First-principles data

TiNb3Co4Si4 (space group Pm) by HSE → mean atomic volume 15 Å^3/atom
Ba5CaMg4 (space group P4/mmm) by GGA-PBEsol → mean atomic volume 41 Å^3/atom
Cd₄MgSe₂Te₃ (space group Cm) by HSE → mean atomic volume 32 Å^3/atom
CsCdInP₂ (cesium cadmium indium phosphide) (space group C2/m) by GGA-PBEsol → mean atomic volume 30 Å^3/atom
NdPtIn intermetallic (space group P6̄2m) by r²SCAN → mean atomic volume 23 Å^3/atom
HfNbTa₆C₄ (hafnium niobium tantalum carbide) (space group Cm) by PET-OMAD-S (machine-learned potential) → mean atomic volume 14 Å^3/atom
D022 Ni₃W by MACE-MPA-0 (machine-learned potential) → mean atomic volume 12 Å^3/atom
MgCd₃Sn₂O₈ (magnesium cadmium tin oxide) (space group Pm) by HSE → mean atomic volume 12 Å^3/atom
Cd₅PbS₆ (cadmium lead sulfide) (space group C2/m) by PET-OMat-S (machine-learned potential) → mean atomic volume 22 Å^3/atom
Sr₈RhAu₂ intermetallic (space group C2/m) by GGA-PBEsol → mean atomic volume 39 Å^3/atom
SnHfS₃ (tin hafnium sulfide) (space group Pnma) by PET-OMAD-S (machine-learned potential) → mean atomic volume 23 Å^3/atom [measured: volume = 23.42 Å³/atom (diffraction)]
Ca4Mg2Co3Rh (space group C2) by r²SCAN → mean atomic volume 21 Å^3/atom